DFT results

crystal, symmetry, case, theory, cell volume per atom [Å3/atom], observed
Li3MnSb2, "P-4m2, #115", -, r2SCAN, 20.9, -
ZrPd4Cd3, "Im-3m, #229", -, r2SCAN, 17.3, -
Cs2FeCl5, P4/mmm, -, r²SCAN+U+rVV10, 32.4, -
Sc3Hf2Si3, "P6_3/mcm, #193", -, r2SCAN, 19.2, -
RhBe, "P2_13, #198", -, r2SCAN, 11.0, -
ScCo4P2, "P4_2/mnm, #136", -, r2SCAN, 11.9, -
Mg4Ni2GeO8, "I4/mmm, #139", -, r²SCAN+U, 9.8, -
Ag2Se, "Cmcm, #63", spin-paired calculation, r2SCAN, 22.9, "Ag2Se (P212121): volume 19.86 Å³/atom (290 K, diffraction)"
B19 TiPt, Pmma, -, r2SCAN, 15.5, TiPt (Pm-3m): volume 16.26 Å³/atom (diffraction)
AlO(OH), I212121, -, PBE, 14.0, AlO(OH) (Pnma): volume 7.38 Å³/atom (diffraction)
K2Ag2GeSe4, P2/c, -, r²SCAN+rVV10, 26.3, -
Rb2NiPtF6, "I4/mmm, #139", -, r²SCAN+U, 16.2, -